DFT results

formula & symmetry & system & functional & remark & result & experimental value \\
\hline
FeAs2 & Pnnm & Rh at the Fe position, 1 in 8 & PBEsol & - & cell parameter a 5.261 Å; b-axis lattice constant 5.935 Å; cell length c 2.872 Å; ⟨d_NN⟩ (dopant site, 6-fold coordination) 2.436 Å; per-atom volume change ΔV/V_0 1.955 % & - \\
Al4Co3Ru & Im-3m & - & PBE & - & transverse elastic wave velocity in the polycrystal 4.323 km/s; Debye temperature (elastic) 619.9 K & - \\
TiSnS4 & Imma & (110) surface, 10.2 Å film & PBE & - & conduction band minimum below the vacuum level 5.4 eV & - \\
GeSi5N8 & I-4 & neutral Si vacancy (site 2 of 2), 28-atom cell & PBEsol & - & net spin magnetisation per cell 4 μ_B; largest on-site spin moment 0.404 μ_B & - \\
SiO2 & C2 & - & PBEsol & - & cell parameter a 7.631 Å; b-axis lattice constant 12.01 Å; cell length c 4.939 Å & - \\
Na2FeO4 & Cmcm & Mg at the Na position (6-fold site), 8.33% Mg & LDA & - & net spin magnetisation per cell 11 μ_B; largest on-site spin moment 1.257 μ_B & - \\
Cu3Ag & P4/mmm & under -2% of biaxial strain in the (001) plane & r2SCAN+D3(BJ) & - & density of states N(E) averaged over approximately E_F ± 0.4 eV 0.270 states/eV per atom & - \\
MnSe & Fm-3m & (001) surface, 10.2 Å film & LDA & - & density of states N(E) averaged over approximately E_F ± 0.2 eV 0.833 states/eV per atom; spin polarization near the Fermi level -33.42 %; largest on-site spin moment 3.693 μ_B & - \\
MnSi2 & I4/mcm & - & PBEsol & - & density of states N(E) averaged over approximately E_F ± 0.4 eV 0.664 states/eV per atom & - \\
TaWMoP3 & P3m1 & (11-20) surface, 8.1 Å film & r2SCAN & - & density of states N(E) averaged over approximately E_F ± 0.2 eV 0.668 states/eV per atom & - \\
TaSiC2 & P63mc & (11-20) surface, 8.0 Å film & PBE & - & density of states N(E) averaged over approximately E_F ± 0.2 eV 0.319 states/eV per atom & - \\
AuGe2 & Fm-3m & (311) surface, 3.7 Å film & LDA & - & density of states N(E) averaged over approximately E_F ± 0.2 eV 0.571 states/eV per atom & - \\
B2 ScAg & Pm-3m & neutral Ag vacancy, 32-atom cell & r2SCAN & - & density of states N(E) averaged over approximately E_F ± 0.4 eV 0.855 states/eV per atom & - \\
CaMg2Bi2 & P-3m1 & (0001) surface, 15.2 Å film & PBEsol & - & computed E_g^dir 0.596 eV & - \\
Ge3SiO8 & Cmmm & Bi at the Ge position (site 1 of 2), 1 in 6 & PBE & - & cell parameter a 6.355 Å; b-axis lattice constant 6.465 Å; cell length c 5.885 Å; ⟨d_NN⟩ (dopant site, 6-fold coordination) 2.142 Å; per-atom volume change ΔV/V_0 7.856 % & - \\
MgZnO2 & P3m1 & neutral Mg-on-Zn antisite, 36-atom cell, from the pure elements & PBEsol & - & ΔE_f -2.4 eV & - \\
Co6Cu & R-3m & (11-20) surface, 3.7 Å film & PBEsol & - & WF 4.5 eV & - \\
Al2SeS & Pmn21 & (100) surface, 5.6 Å film & PBE & - & valence band maximum below the vacuum level 5.0 eV & - \\
SnGe & Pmma & - & RPBE & - & computed band gap E_g 0.0 eV & - \\
CuPt-ordered GaAlAs2 & - & neutral interstitial F, 28-atom cell & LDA & - & computed maximum bandgap in the neighbourhood of the Fermi energy 0.683 eV; computed ε(lowest unoccupied) − ε(highest occupied) 0.000 eV & - \\
ScTaC2 & R-3m & - & PET-OMAD-S (machine-learned potential) & without LO-TO splitting & highest-frequency Γ mode without LO–TO splitting 713 cm⁻¹ & - \\
Ru & - & (0001) film, about 13 Å thick, with Fe for the outermost Ru & LDA & - & WF 4.9 eV & - \\
Si6CGe5 & Pmm2 & In at the Si position (site 2 of 4), 1 in 12 & WC & doubtful: it includes the strain energy of another functional's geometry & energy of substitution -0.1 eV & - \\
Zr2Co6Cu6P7 & Pm & - & PBE & - & enthalpy of formation -0.5 eV/atom & - \\
MgAg2 & - & (001) film, about 10 Å thick ({0001} on the underlying hexagonal axes), with Al for the outermost Ag & r2SCAN+D3(BJ) & - & density of states N(E) averaged over approximately E_F ± 0.2 eV 0.277 states/eV per atom & - \\
InAlPAs & R3m & - & LAK & doubtful: it includes the strain energy of another functional's geometry & enthalpy of formation -0.5 eV/atom & - \\
GeSb2S2Te2 & R3m & Sn at the Ge position, 1 in 4 & PET-OMAD-S (machine-learned potential) & doubtful: it includes the strain energy of another functional's geometry & energy of substitution -0.3 eV & - \\
SnO2 & - & P substituting for O in a sheet, 7.14% P & PBEsol+D3(BJ) & doubtful & valence band maximum below the vacuum level 6.9 eV & - \\
MgV2O6 & C2/m & neutral vacancy on the vanadium sublattice, 27-atom cell & PBE & doubtful & net spin magnetisation per cell 3.001 μ_B; largest on-site spin moment 0.811 μ_B & - \\
IrNiSi2 & Pmn21 & (100) surface, 5.2 Å film & r2SCAN & doubtful: it includes the strain energy of another functional's geometry & surface energy σ 2.1 J m⁻² & - \\
antiferrodistortive SrTiO3 & - & - & MACE-MPA-0+D3(BJ) (machine-learned potential) & - & volume 12 Å³ per atom & volume = 11.84 Å³/atom (diffraction) \\
gahnite (ZnAl2O4) & - & - & SevenNet-0 (machine-learned potential) & - & volume 10 Å³ per atom & volume = 9.44 Å³/atom (diffraction) \\